PET-MAD-S 1.6 (machine-learned potential) gives marcasite-type ruthenium ditelluride in Pnnm (uniaxial strain ε = +2.4% along [100]) a cell volume per atom of 23.4 A^3/atom. Experiment gives unstrained RuTe2 (Pnnm) a volume of 22.66 Å³/atom (diffraction). MACE-MPA-0 (machine-learned potential) gives Nb2TaC3 in P-3m1 (ε_biax = -1.6% in the (0001) plane) a cell volume per atom of 11.2 A^3/atom. PBEsol gives TaSbSe5 in I4mm a cell volume per atom of 44.7 A^3/atom. SevenNet-l3i5 (machine-learned potential) gives KLiMoCl6 in F-43m a cell volume per atom of 26.1 A^3/atom. PET-OMat-S (machine-learned potential) predicts that Pb2Ni in Pnnm has a cell volume per atom of 24.1 A^3/atom. PET-MAD-S 1.6 (machine-learned potential) gives LiBeAs in P63/mmc a cell volume per atom of 15.8 A^3/atom. In experiments on LiBeAs (P4/nmm), the volume is 14.57 Å³/atom (diffraction). MACE-MPA-0 (machine-learned potential) predicts that SnSi2O6 in C2 has a cell volume per atom of 14.9 A^3/atom. SevenNet-0 (machine-learned potential) gives Al2CuCo in P4/mmm (at 2.5 GPa) a cell volume per atom of 12.4 A^3/atom.